DFT results

According to PBE+D3(BJ), a sheet of trigonal ZrMo2O8 (zirconium molybdate) (P-3m1, No. 164) (2 layers) has a mean NN distance of 1.791 Å, a thickness d from the bottommost to the topmost atom of 12.99 Å and a mean spacing of neighbouring layers of 6.033 Å. According to r²SCAN, 2H-molybdenum ditelluride (P6_3/mmc, No. 194) (remark: doubtful: it includes the strain energy of another functional's geometry) has a formation energy per atom of -0.3 eV per atom. In experiments on MoTe2 (P21/m), the formation enthalpy is -84 kJ/mol (powder, 298.15 K, quoted from O'Hare and Hope). According to PBE, the (11-20) surface of trigonal BeHgCdTe3 (P3m1, No. 156) (6.7 Å film) has a mean NN distance of 2.621 Å, a vertical distance between the film's topmost and bottommost nuclei of 5.119 Å and a minimum atomic pair distance r_min of 2.391 Å. At the PBE level, the (110) surface of CsCl-type ZnLa (8.0 Å film) shows an average DOS within approximately ±0.2 eV of the Fermi level of 0.897 states/eV per atom. At the r²SCAN level, the (11-20) surface of In2NAs (R3m) (3.9 Å film) shows an IP of 5.4 eV. At the r²SCAN+D3(BJ) level, a neutral F vacancy in LiF2H (R-3m) (under -2% of biaxial strain in the (0001) plane (on the ordered crystal's own axes), 32-atom cell, from the pure elements) (remark: doubtful: it includes the strain energy of another functional's geometry) shows an E_form of 6.6 eV. At the PBEsol level, the (100) surface of monoclinic Mg2Ge3O8 (C2/m, No. 12) (9.7 Å film) shows an IP of 5.5 eV. At the PBE level, orthorhombic LiP5 (Pna2_1, No. 33) shows a formation energy per atom of -0.2 eV per atom.